compound; space group; system; functional; remark; result; measured
NaSr2Pb2B3N6; Fmmm; -; hybrid DFT (HSE06); -; "a-axis lattice constant 7.558 angstrom; unit-cell edge length b 10.63 angstrom; c lattice constant 10.73 angstrom; theoretical density 5.613 g/cm^3; avg. NN distance rNN 1.810 angstrom"; -
thiourea (CH4N2S) phase VI; No. 62; under 1 GPa pressure; PET-OMat-S+D3(BJ) (machine-learned potential); -; mean atomic volume 9.7 Å³/atom; -
SrAsP; Pna21; -; DFT (PBEsol); -; mean atomic volume 28.4 Å³/atom; -
NaIn3As2S2; No. 115; -; PET-MAD-S 1.6 (machine-learned potential); -; "modulus of rigidity (Hill average) 16.00 GPa; modulus of elasticity (Hill average) 42.86 GPa; C11 81.13 GPa; C12 19.94 GPa; C13 35.02 GPa; C33 58.39 GPa"; -
InAl5P3Sb3; No. 156; (0001)-plane biaxial strain: +1.6%, cell clamped out of plane; DFT (r2SCAN); doubtful: the gap is so narrow that the bands may be crossed or inverted; calculated minimum vertical band gap 0.043 eV; -
Ti2MoRh; No. 225; -; optB86b-vdW; -; calculated VBM–CBM gap 0.00 eV; -
Nb5WCo4; No. 123; -; SOGGA; -; mean atomic volume 14.2 Å³/atom; -
CdCu7S5Se3; No. 156; -; SevenNet-0 (machine-learned potential); -; bulk modulus B 72 GPa; -
C14H14N4O6; No. 2; +3% [100] uniaxial strain, lateral dimensions fixed; rVV10; -; "strain energy Es 0.525 meV per atom; axial stress under uniaxial loading (tensile positive) 0.605 GPa"; -
Au2CoGeS4; No. 31; ferromagnetic order; DFT (r2SCAN); -; "a-axis lattice constant 7.463 angstrom; unit-cell edge length b 7.038 angstrom; c lattice constant 6.464 angstrom; theoretical density 6.394 g/cm^3; avg. NN distance rNN 2.271 angstrom"; -
Hf3Si2; P4/mbm; -; r²SCAN+SOC; -; formation energy -0.85 eV/atom; -
Pt4NiAg; No. 123; magnetic moments reversed on every other (110) plane; DFT (PBEsol); -; mean atomic volume 14.5 Å³/atom; -
In2TiS3; P21/m; -; rev-vdW-DF2; -; mean atomic volume 22.1 Å³/atom; -
Au2CuSn4; No. 166; -; DFT (r2SCAN); -; mean atomic volume 22.7 Å³/atom; -
Ca2Au2AsSb; No. 156; -; DFT-LDA; doubtful: it includes the strain energy of another functional's geometry; formation energy -0.86 eV/atom; -
chalcopyrite AgAlSe2; -; -; DFT (r2SCAN); -; mean atomic volume 24.6 Å³/atom; volume = 23.83 Å³/atom (diffraction)